[PET-OMat-S (machine-learned potential)] B3AlN4 [Amm2]: volume = 7.1 Å³ per atom
[GGA-PBEsol] ZnTa2O6 [P42/mnm], +1.5% biaxial strain in the (100) plane: volume = 11.6 Å³ per atom; vs measured: unstrained ZnTa2O6 (Pbcn): volume 11.32 Å³/atom (diffraction)
[RS-DDH] tetragonal Bi2Ca5O2 [#123]: onset of strong absorption (10 per μm) = 1.975 eV, reflectance at 589 nm = 29.09 %, refractive index at 589 nm = 3.223, extinction coefficient at 589 nm = 0.589, refractive index at 193 nm = 1.275, extinction coefficient at 193 nm = 1.580
[LDA] monoclinic Cd3SnS4 [#6]: volume = 24.3 Å³ per atom